Ru2LaGeP (I4mm) by optB88-vdW → computed band gap 0.00 eV
Bi2Se2Te (R3m) by PET-OMat-S+D3(BJ) (machine-learned potential) → volume 30.1 Å³ per atom [experimental value: Bi2Se2Te (R-3m): volume = 29.43 Å³/atom (diffraction)]
IrO2 (P42/mnm), +1.12% shear strain between [100] and [001] by r²SCAN (remark: without LO-TO splitting) → top optical phonon 755 cm⁻¹ [experimental value: unstrained IrO2 (rutile, P42/mnm): highest zone-centre phonon = 752 cm⁻¹ (A1g, highest of Raman-active modes only, Raman scattering)]
InScDy2O (P4/mmm) by SevenNet-l3i5 (machine-learned potential) → shear modulus (Hill average) 35.32 GPa, Young's modulus (Hill average) 94.85 GPa, elastic constant C11 135.3 GPa, elastic constant C12 64.57 GPa, elastic constant C13 89.99 GPa, elastic constant C33 159.7 GPa
NaTl2InBr4 (P2/m) by PBEsol → volume 32.9 Å³ per atom
Ru2HfSc (Immm) by PET-OMat-S (machine-learned potential) → volume 16.7 Å³ per atom
Pb4CdSTe4 (R-3m), +1.6% biaxial strain in the (0001) plane by PBEsol → lowest optical phonon at the zone centre (negative if imaginary) 31.55 cm⁻¹
Mo3Rh2Co (P-6m2), at 4 GPa by r²SCAN (remark: without LO-TO splitting) → top optical phonon 233 cm⁻¹
SrCuPtGe2 (I-4m2) by r²SCAN → resistivity times mean free path, ρλ (along c) 13.12 10⁻¹⁶ Ω m²
Ti4S5O (C2) by AM05+U (remark: doubtful: it includes the strain energy of another functional's geometry) → energy of mixing from Ti2O3 and Ti2S3 in the Immm structure 85.15 meV/atom
ordered CdS0.25Se0.75 (Pm), -0.8% (001) biaxial strain by HSE06 → longest distance from S to its first shell of neighbours 2.570 Å, strain normal to the (001) plane 0.848 %
Cs2SnSb2 (Ibam) by HSE06 → volume 48.1 Å³ per atom
Na3SbS4 (P-43m) by PBEsol (remark: without LO-TO splitting) → top optical phonon 357 cm⁻¹
FeLaSi3 (I4mm) by r²SCAN (remark: without LO-TO splitting) → top optical phonon 378 cm⁻¹
In4GaAs2Bi3 (R3m) by HISS → computed band gap 0.00 eV
chalcostibite CuSbS2, -1.5% (001) biaxial strain by PBEsol → energy relative to the unstrained cell 3.118 meV/atom, mean in-plane stress, positive in tension -1.698 GPa
RbHS (P21/m), +1.5% (010) biaxial strain by SOGGA11 → mean electronic relative permittivity 2.521, long-wavelength refractive index (mean over directions) 1.588
Se2S (C2), +1.2% biaxial strain in the (010) plane by r²SCAN+D3(BJ) → volume 26.5 Å³ per atom
KLiSe (P4/nmm) by PBEsol → shear modulus (Hill average) 16.27 GPa, Young's modulus (Hill average) 40.47 GPa, elastic constant C11 53.11 GPa, elastic constant C12 10.20 GPa, elastic constant C13 17.62 GPa, elastic constant C33 39.74 GPa
GaAg3Sr (I4mm) by r²SCAN+SOC → density of states within about 0.2 eV of the Fermi level 0.446 states/eV per atom
ZnSiO3 (Amm2) by PBEsol → bulk modulus 109 GPa [experimental value: ZnSiO3 (high-pressure P21/c clinopyroxene): bulk modulus = 68 GPa (K0 of high-pressure phase)]
NiNb2Si2 (Immm) by SCAN → volume 14.1 Å³ per atom
PCl3 (P63) by rVV10 → bulk modulus 9 GPa
SrRaSTe (R3m), +3% strain along [0001], no Poisson relaxation by PBEsol → computed smallest direct gap 1.984 eV
WTi3 (Amm2) by WC → density of states within about 0.2 eV of the Fermi level 1.592 states/eV per atom, mean Fermi velocity 2.354 10⁵ m/s
ordered Si0.25Ge0.75 (R3m) by PET-MAD-S 1.6 (machine-learned potential) (remark: without LO-TO splitting) → top optical phonon 399 cm⁻¹
1T-PdSe2 (P-3m1), uniaxial [0001] strain of +1% by PBEsol → lowest optical phonon at the zone centre (negative if imaginary) 111.5 cm⁻¹
In2Te (C2/m) by HSE06 (remark: doubtful) → volume 31.0 Å³ per atom
ordered InSb0.75As0.25 (P3m1) by HSE06 → computed band gap 0.00 eV
LaPdIn2Si (Imm2) by MS1 (remark: doubtful: it includes the strain energy of another functional's geometry) → energy of formation -0.56 eV per atom
MgTi2Ir3 (P4/mmm) by SevenNet-l3i5 (machine-learned potential) → bulk modulus 186 GPa
MoGe (P4/nmm) by PBEsol → density of states within about 0.2 eV of the Fermi level 0.292 states/eV per atom, mean Fermi velocity 4.690 10⁵ m/s, shear modulus (Hill average) 130.0 GPa, Young's modulus (Hill average) 321.1 GPa, elastic constant C11 322.1 GPa, elastic constant C12 154.7 GPa